DFT-PBEsol gives Ta7O19B in No. 6 (temperature: 300) a lattice thermal conductivity in its best direction at 300 K by the Boltzmann equation in PBEsol of 5.68 W/(m K), a mean lattice thermal conductivity with one isotope of each element at 300 K by the Boltzmann equation in PBEsol of 2.97 W/(m K), a share of the heat-carrying phonons' scattering that is by four-phonon collisions at 300 K by the Boltzmann equation in PBEsol of 17.4 %, a free path beyond which half of the heat is carried at 300 K by the Boltzmann equation in PBEsol of 6.6 nm, a lattice thermal conductivity along a at 300 K by the Boltzmann equation in PBEsol of 1.85 W/(m K) and a lattice thermal conductivity along b at 300 K by the Boltzmann equation in PBEsol of 5.68 W/(m K).
Experiment gives CeO2 (Fm-3m) a thermal conductivity of 11.5 W/(m K) (ceramic, 311 K, bulk density 6.20 g/cm3, not fully dense). DFT-PBEsol gives ceria (CeO2) (temperature: 300) a lattice thermal conductivity in its best direction at 300 K by the Boltzmann equation in PBEsol of 15.24 W/(m K), a mean lattice thermal conductivity with one isotope of each element at 300 K by the Boltzmann equation in PBEsol of 15.28 W/(m K), a share of the heat-carrying phonons' scattering that is by four-phonon collisions at 300 K by the Boltzmann equation in PBEsol of 4.0 %, a free path beyond which half of the heat is carried at 300 K by the Boltzmann equation in PBEsol of 12.8 nm, a lattice thermal conductivity along a at 300 K by the Boltzmann equation in PBEsol of 15.24 W/(m K) and a lattice thermal conductivity along b at 300 K by the Boltzmann equation in PBEsol of 15.24 W/(m K).
DFT-PBEsol gives ordered Hg0.5Zn0.5Te in No. 122 (temperature: 300) a lattice thermal conductivity in its best direction at 300 K by the Boltzmann equation in PBEsol of 1.71 W/(m K), a mean lattice thermal conductivity with one isotope of each element at 300 K by the Boltzmann equation in PBEsol of 1.63 W/(m K), a share of the heat-carrying phonons' scattering that is by four-phonon collisions at 300 K by the Boltzmann equation in PBEsol of 29.0 %, a free path beyond which half of the heat is carried at 300 K by the Boltzmann equation in PBEsol of 94.5 nm, a lattice thermal conductivity along a at 300 K by the Boltzmann equation in PBEsol of 1.58 W/(m K) and a lattice thermal conductivity along b at 300 K by the Boltzmann equation in PBEsol of 1.58 W/(m K).
DFT-PBEsol predicts that IrRu3Sb9Te3 in No. 146 (temperature: 300, grain: 50) has a lattice thermal conductivity in its best direction at 300 K by the Boltzmann equation in PBEsol of 12.56 W/(m K), a mean lattice thermal conductivity with one isotope of each element at 300 K by the Boltzmann equation in PBEsol of 12.53 W/(m K), a share of the heat-carrying phonons' scattering that is by four-phonon collisions at 300 K by the Boltzmann equation in PBEsol of 3.0 %, a free path beyond which half of the heat is carried at 300 K by the Boltzmann equation in PBEsol of 215.8 nm, a lattice thermal conductivity along a at 300 K by the Boltzmann equation in PBEsol of 12.15 W/(m K) and a lattice thermal conductivity along b at 300 K by the Boltzmann equation in PBEsol of 12.15 W/(m K).
Measurements on MgO (Fm-3m) find a thermal conductivity of 38 W/(m K) (polycrystal, 311 K, spectroscopically pure). DFT-PBEsol predicts that MgO in Fm-3m (temperature: 300, grain: 20) has a lattice thermal conductivity in its best direction at 300 K by the Boltzmann equation in PBEsol of 53.67 W/(m K), a mean lattice thermal conductivity with one isotope of each element at 300 K by the Boltzmann equation in PBEsol of 60.93 W/(m K), a share of the heat-carrying phonons' scattering that is by four-phonon collisions at 300 K by the Boltzmann equation in PBEsol of 11.6 %, a free path beyond which half of the heat is carried at 300 K by the Boltzmann equation in PBEsol of 38.0 nm, a lattice thermal conductivity along a at 300 K by the Boltzmann equation in PBEsol of 53.67 W/(m K) and a lattice thermal conductivity along b at 300 K by the Boltzmann equation in PBEsol of 53.67 W/(m K).
DFT-PBEsol predicts that Ca6CBi2 in No. 225 (temperature: 300) (remark: without scattering by electrons) has a lattice thermal conductivity in its best direction at 300 K by the Boltzmann equation in PBEsol of 2.36 W/(m K), a mean lattice thermal conductivity with one isotope of each element at 300 K by the Boltzmann equation in PBEsol of 2.38 W/(m K), a lattice thermal conductivity along a at 300 K by the Boltzmann equation in PBEsol of 2.36 W/(m K), a lattice thermal conductivity along b at 300 K by the Boltzmann equation in PBEsol of 2.36 W/(m K) and a lattice thermal conductivity along c at 300 K by the Boltzmann equation in PBEsol of 2.36 W/(m K).
As measured, AlN (phase not stated) has a thermal conductivity of 180 W/(m K) (ceramic, sintered with 8% Y2O3, yttrium aluminate second phase). DFT-PBEsol predicts that AlN in No. 216 (temperature: 300, grain: 20) has a lattice thermal conductivity in its best direction at 300 K by the Boltzmann equation in PBEsol of 288.81 W/(m K), a mean lattice thermal conductivity with one isotope of each element at 300 K by the Boltzmann equation in PBEsol of 289.12 W/(m K), a share of the heat-carrying phonons' scattering that is by four-phonon collisions at 300 K by the Boltzmann equation in PBEsol of 2.4 %, a free path beyond which half of the heat is carried at 300 K by the Boltzmann equation in PBEsol of 165.2 nm, a lattice thermal conductivity along a at 300 K by the Boltzmann equation in PBEsol of 288.81 W/(m K) and a lattice thermal conductivity along b at 300 K by the Boltzmann equation in PBEsol of 288.81 W/(m K).
DFT-PBEsol predicts that V3Sr2Ba2TlO12 in No. 142 (temperature: 300) has a lattice thermal conductivity in its best direction at 300 K by the Boltzmann equation in PBEsol of 0.92 W/(m K), a mean lattice thermal conductivity with one isotope of each element at 300 K by the Boltzmann equation in PBEsol of 0.89 W/(m K), a share of the heat-carrying phonons' scattering that is by four-phonon collisions at 300 K by the Boltzmann equation in PBEsol of 11.1 %, a free path beyond which half of the heat is carried at 300 K by the Boltzmann equation in PBEsol of 3.4 nm, a lattice thermal conductivity along a at 300 K by the Boltzmann equation in PBEsol of 0.92 W/(m K) and a lattice thermal conductivity along b at 300 K by the Boltzmann equation in PBEsol of 0.92 W/(m K).
DFT-PBEsol gives Ga2CaN2 in No. 166 (temperature: 300) a lattice thermal conductivity in its best direction at 300 K by the Boltzmann equation in PBEsol of 22.31 W/(m K), a mean lattice thermal conductivity with one isotope of each element at 300 K by the Boltzmann equation in PBEsol of 22.03 W/(m K), a share of the heat-carrying phonons' scattering that is by four-phonon collisions at 300 K by the Boltzmann equation in PBEsol of 3.8 %, a free path beyond which half of the heat is carried at 300 K by the Boltzmann equation in PBEsol of 45.7 nm, a lattice thermal conductivity along a at 300 K by the Boltzmann equation in PBEsol of 22.31 W/(m K) and a lattice thermal conductivity along b at 300 K by the Boltzmann equation in PBEsol of 22.31 W/(m K).
Experimentally, GeO2 (P42/mnm) has a thermal conductivity of 52.9 W/(m K) (film, 1100 nm, along c, 300 K, time-domain thermoreflectance). DFT-PBEsol predicts that tetragonal GeO2 (temperature: 300, grain: 20) has a lattice thermal conductivity in its best direction at 300 K by the Boltzmann equation in PBEsol of 55.28 W/(m K), a mean lattice thermal conductivity with one isotope of each element at 300 K by the Boltzmann equation in PBEsol of 43.31 W/(m K), a share of the heat-carrying phonons' scattering that is by four-phonon collisions at 300 K by the Boltzmann equation in PBEsol of 3.3 %, a free path beyond which half of the heat is carried at 300 K by the Boltzmann equation in PBEsol of 56.1 nm, a lattice thermal conductivity along a at 300 K by the Boltzmann equation in PBEsol of 33.99 W/(m K) and a lattice thermal conductivity along b at 300 K by the Boltzmann equation in PBEsol of 33.99 W/(m K).
When GaAgTe2 (I-42d) is measured, the thermal conductivity is 1 W/(m K) (chalcopyrite, 300 K). DFT-PBEsol gives chalcopyrite GaAgTe2 (temperature: 300) a lattice thermal conductivity in its best direction at 300 K by the Boltzmann equation in PBEsol of 2.47 W/(m K), a mean lattice thermal conductivity with one isotope of each element at 300 K by the Boltzmann equation in PBEsol of 2.48 W/(m K), a share of the heat-carrying phonons' scattering that is by four-phonon collisions at 300 K by the Boltzmann equation in PBEsol of 24.8 %, a free path beyond which half of the heat is carried at 300 K by the Boltzmann equation in PBEsol of 105.5 nm, a lattice thermal conductivity along a at 300 K by the Boltzmann equation in PBEsol of 2.46 W/(m K) and a lattice thermal conductivity along b at 300 K by the Boltzmann equation in PBEsol of 2.46 W/(m K).
DFT-PBEsol gives Be4ZnTe5 in No. 160 (temperature: 300) a lattice thermal conductivity in its best direction at 300 K by the Boltzmann equation in PBEsol of 28.36 W/(m K), a mean lattice thermal conductivity with one isotope of each element at 300 K by the Boltzmann equation in PBEsol of 29.57 W/(m K), a share of the heat-carrying phonons' scattering that is by four-phonon collisions at 300 K by the Boltzmann equation in PBEsol of 14.0 %, a free path beyond which half of the heat is carried at 300 K by the Boltzmann equation in PBEsol of 95.7 nm, a lattice thermal conductivity along a at 300 K by the Boltzmann equation in PBEsol of 28.36 W/(m K) and a lattice thermal conductivity along b at 300 K by the Boltzmann equation in PBEsol of 28.36 W/(m K).
DFT-PBEsol gives IrPTe in No. 29 (temperature: 300) a lattice thermal conductivity in its best direction at 300 K by the Boltzmann equation in PBEsol of 36.92 W/(m K), a mean lattice thermal conductivity with one isotope of each element at 300 K by the Boltzmann equation in PBEsol of 37.87 W/(m K), a share of the heat-carrying phonons' scattering that is by four-phonon collisions at 300 K by the Boltzmann equation in PBEsol of 5.1 %, a free path beyond which half of the heat is carried at 300 K by the Boltzmann equation in PBEsol of 137.3 nm, a lattice thermal conductivity along a at 300 K by the Boltzmann equation in PBEsol of 34.72 W/(m K) and a lattice thermal conductivity along b at 300 K by the Boltzmann equation in PBEsol of 30.78 W/(m K).
DFT-PBEsol predicts that Cu2SiTe3 in No. 9 (temperature: 300) has a lattice thermal conductivity in its best direction at 300 K by the Boltzmann equation in PBEsol of 7.69 W/(m K), a mean lattice thermal conductivity with one isotope of each element at 300 K by the Boltzmann equation in PBEsol of 7.47 W/(m K), a share of the heat-carrying phonons' scattering that is by four-phonon collisions at 300 K by the Boltzmann equation in PBEsol of 14.8 %, a free path beyond which half of the heat is carried at 300 K by the Boltzmann equation in PBEsol of 137.3 nm, a lattice thermal conductivity along a at 300 K by the Boltzmann equation in PBEsol of 7.47 W/(m K) and a lattice thermal conductivity along b at 300 K by the Boltzmann equation in PBEsol of 7.15 W/(m K).
DFT-PBEsol predicts that Al2Fe2As2O9 in No. 55 (temperature: 300) (remark: without scattering by spins) has a lattice thermal conductivity in its best direction at 300 K by the Boltzmann equation in PBEsol of 9.85 W/(m K), a mean lattice thermal conductivity with one isotope of each element at 300 K by the Boltzmann equation in PBEsol of 7.74 W/(m K), a lattice thermal conductivity along a at 300 K by the Boltzmann equation in PBEsol of 5.06 W/(m K), a lattice thermal conductivity along b at 300 K by the Boltzmann equation in PBEsol of 8.12 W/(m K) and a lattice thermal conductivity along c at 300 K by the Boltzmann equation in PBEsol of 9.85 W/(m K).
DFT-PBEsol gives Co2MgO4 in No. 227 (temperature: 300) a lattice thermal conductivity in its best direction at 300 K by the Boltzmann equation in PBEsol of 50.76 W/(m K), a mean lattice thermal conductivity with one isotope of each element at 300 K by the Boltzmann equation in PBEsol of 51.61 W/(m K), a share of the heat-carrying phonons' scattering that is by four-phonon collisions at 300 K by the Boltzmann equation in PBEsol of 2.4 %, a free path beyond which half of the heat is carried at 300 K by the Boltzmann equation in PBEsol of 189.2 nm, a lattice thermal conductivity along a at 300 K by the Boltzmann equation in PBEsol of 50.76 W/(m K) and a lattice thermal conductivity along b at 300 K by the Boltzmann equation in PBEsol of 50.76 W/(m K).
DFT-PBEsol gives BaCaMgWN4 in P21/c (temperature: 300) a lattice thermal conductivity in its best direction at 300 K by the Boltzmann equation in PBEsol of 4.03 W/(m K), a mean lattice thermal conductivity with one isotope of each element at 300 K by the Boltzmann equation in PBEsol of 3.11 W/(m K), a share of the heat-carrying phonons' scattering that is by four-phonon collisions at 300 K by the Boltzmann equation in PBEsol of 9.7 %, a free path beyond which half of the heat is carried at 300 K by the Boltzmann equation in PBEsol of 23.4 nm, a lattice thermal conductivity along a at 300 K by the Boltzmann equation in PBEsol of 2.00 W/(m K) and a lattice thermal conductivity along b at 300 K by the Boltzmann equation in PBEsol of 4.03 W/(m K).
DFT-PBEsol gives Be18CuBSe20 in No. 111 (temperature: 300) a lattice thermal conductivity in its best direction at 300 K by the Boltzmann equation in PBEsol of 45.47 W/(m K), a mean lattice thermal conductivity with one isotope of each element at 300 K by the Boltzmann equation in PBEsol of 52.54 W/(m K), a share of the heat-carrying phonons' scattering that is by four-phonon collisions at 300 K by the Boltzmann equation in PBEsol of 6.0 %, a free path beyond which half of the heat is carried at 300 K by the Boltzmann equation in PBEsol of 204.8 nm, a lattice thermal conductivity along a at 300 K by the Boltzmann equation in PBEsol of 45.47 W/(m K) and a lattice thermal conductivity along b at 300 K by the Boltzmann equation in PBEsol of 45.47 W/(m K).
DFT-PBEsol gives CdSbP in No. 91 (temperature: 300) a lattice thermal conductivity in its best direction at 300 K by the Boltzmann equation in PBEsol of 2.72 W/(m K), a mean lattice thermal conductivity with one isotope of each element at 300 K by the Boltzmann equation in PBEsol of 1.70 W/(m K), a share of the heat-carrying phonons' scattering that is by four-phonon collisions at 300 K by the Boltzmann equation in PBEsol of 15.9 %, a free path beyond which half of the heat is carried at 300 K by the Boltzmann equation in PBEsol of 55.1 nm, a lattice thermal conductivity along a at 300 K by the Boltzmann equation in PBEsol of 1.18 W/(m K) and a lattice thermal conductivity along b at 300 K by the Boltzmann equation in PBEsol of 1.18 W/(m K).